SevenNet-0+D3(BJ) (machine-learned potential) predicts that MgZrO3 (R3c) has a mean atomic volume of 11.7 Å³/atom.
Tersoff (force field) predicts that Ge5Si11 (Pm) (+2% biaxial strain in the (010) plane) has a mean atomic volume of 21.4 Å³/atom.
MACE-MPA-0 (machine-learned potential) predicts that LiCo6B4 (P-6m2) has a C44 of 121.1 GPa, a VRH Poisson's ratio of 0.299, a longitudinal wave speed c_L in a polycrystal of 7.115 km s⁻¹, a transverse wave speed c_T in a polycrystalline solid of 3.808 km s⁻¹ and a Debye temperature Θ_D from the average sound velocity of 612.7 K.
PBE+U predicts that Cu3Mn2VO6 (Cm) has an E_f of -1.64 eV per atom.
PET-OMat-S (machine-learned potential) predicts that Fe2PtNi5 (P4/mmm) (+1% uniaxial strain along [001]) has a strain energy per atom of 0.531 meV atom⁻¹ and a longitudinal stress in uniaxial tension (+) or compression (−) of 1.485 GPa.
MS2 gives SrTi2SnS6 (P4/mmm) (at 4 GPa) an electronic DOS in a window of about ±0.2 eV centered on the Fermi energy of 0.208 states/eV per atom.
PBEsol gives LiI (Fm-3m) (-3% biaxial strain in the (001) plane) (remark: without LO-TO splitting) an ω_max(Γ) of 220 cm^-1. In the lab, LiI (Fm-3m) shows a highest zone-centre phonon of 144 cm⁻¹ (film, far-infrared transmission).
SevenNet-l3i5+D3(BJ) (machine-learned potential) gives Mg2ZnO3 (P-3m1) (-1.2% uniaxial strain along [0001]) a strain energy per atom of 1.048 meV atom⁻¹ and a longitudinal stress in uniaxial tension (+) or compression (−) of -2.942 GPa.
PBE predicts that R-MnO2 (+3% biaxial strain in the (001) plane) has a unit-cell edge length a of 9.571 angstrom, a cell parameter along the b axis of 2.956 angstrom, a lattice parameter c of 4.417 angstrom, a theoretical density of 4.620 g/cc, a mean nearest-neighbour distance of 1.909 angstrom and a minimum distance from O to its nearest neighbors of 1.899 angstrom. Experiment gives MnO2 (Pnma) a = 9.32, b = 2.85, c = 4.46 Å (diffraction, on the paper's own axes). Experiment gives unstrained MnO2 (ramsdellite, Pnma) a density of 4.83 g/cm³ (measured specific gravity).
LDA predicts that ScIn2GaO6 (R3) has a C33 of 252.7 GPa, a C44 of 71.85 GPa, a VRH Poisson's ratio of 0.331, a longitudinal wave speed c_L in a polycrystal of 6.782 km s⁻¹, a transverse wave speed c_T in a polycrystalline solid of 3.405 km s⁻¹ and a Debye temperature Θ_D from the average sound velocity of 504.5 K.
r2SCAN predicts that a sheet of Mo2SeTe3 has a theoretical smallest direct gap of 1.228 eV.
PBE gives a two-dimensional (2D) nanosheet of HfZrS2Se2 (+2% biaxial strain in its plane) a theoretical smallest direct gap of 0.930 eV.
Stillinger-Weber (force field) predicts that HgCdSTe (R3m) (-1.5% biaxial strain in the (10-10) plane) has a strain energy per atom of 3.518 meV atom⁻¹ and an average in-plane stress (σ_xx + σ_yy)/2 (tensile > 0) of -1.321 GPa.
PET-MAD-S 1.6 (machine-learned potential) gives MgZn4S4Se (R3m) an E_f of -1.11 eV per atom.
PBEsol gives Cd3HgTe4 (P3m1) (-0.5% biaxial strain in the (0001) plane) a strain energy per atom of 0.503 meV atom⁻¹ and an average in-plane stress (σ_xx + σ_yy)/2 (tensile > 0) of -0.376 GPa.
PBE gives vacancy-ordered double perovskite Cs2SnCl6 (Fm-3m) (remark: doubtful) an orientationally averaged effective hole mass (harmonic average) of 2.288 mₑ.
PBE predicts that ErDy4Mn6In18 (I-4) has a mean atomic volume of 24.2 Å³/atom.
HSE06 predicts that a two-dimensional (2D) nanosheet of Hf2ZrTi2S10 (+1% uniaxial strain in its plane, at right angles to a shortest lattice vector) has an electron affinity of 5.19 eV.
PBEsol predicts that Sr3LaTaAl3O12 (Amm2) (-0.8% uniaxial strain along [100]) has a mean atomic volume of 11.4 Å³/atom.
PBEsol predicts that NaH (Fm-3m) (-1.5% biaxial strain in the (001) plane) has a theoretical density of 1.479 g/cc, a mean nearest-neighbour distance of 2.361 angstrom, a minimum distance from Na to its nearest neighbors of 2.361 angstrom, a maximum first-shell bond length around sodium of 2.416 angstrom and an out-of-plane strain ε_⊥ for the (001) orientation of 0.790 %. Measurements on unstrained NaH (rock-salt, Fm-3m) find a density of 1.4 g/cm³.
r2SCAN gives a sheet of In4Se3S (remark: doubtful) a valence band maximum below the vacuum level of 6.27 eV.
PBE gives Pd3Bi2Se2 (C2/m) (+2% biaxial strain in the (010) plane) an electronic DOS in a window of about ±0.4 eV centered on the Fermi energy of 0.338 states/eV per atom, a strain energy per atom of 4.065 meV atom⁻¹ and an average in-plane stress (σ_xx + σ_yy)/2 (tensile > 0) of 1.414 GPa.
MACE-MPA-0 (machine-learned potential) gives Zr4S5Se3 (Cm) a minimum optical phonon frequency ω_min at the Γ point (imaginary modes negative) of 31.79 cm^-1.
PBEsol gives SnGe (F-43m) (+1.5% biaxial strain in the (001) plane) a theoretical band gap of 0.00 eV.